Calculated properties

| crystal | symmetry | functional | result | observed |
|---|---|---|---|---|
| AuSbSe | Pca21 | r2SCAN+D4 | magnetization M 0.0 Bohr magnetons per atom | - |
| ZnGaO(BO3) | Pnma | r²SCAN | modulus of rigidity 68 GPa; modulus of elasticity 182 GPa | - |
| ZnTeO3 | Pnma | r2SCANh | volume 12 Å^3/atom | ZnTeO3 (Pbca): volume 14.46 Å³/atom (diffraction) |
| Ru2Ir | P6_3/mmc | GGA-PBEsol | volume 14 Å^3/atom | - |
| CaRhSn2 | Cmcm | r²SCAN | spectral bandwidth of optical hyperbolicity 0.00 eV; C* 1; lightness in CIE L*a*b* colour space 72; a* (redness/greenness) 0.00; CIE b* 0.0; lowest principal plasma energy 3.64 eV | - |
| Hf3Mn | Cmcm | r²SCAN | formation energy from the elements 0.0 eV atom⁻¹ | - |
| WMo6(10-10) slab | R-3m | r2SCAN+D4 | work function Φ 4.0 eV | - |
| Al5Nb3O12 | P-3c1 | r²SCAN | volume 10 Å^3/atom | - |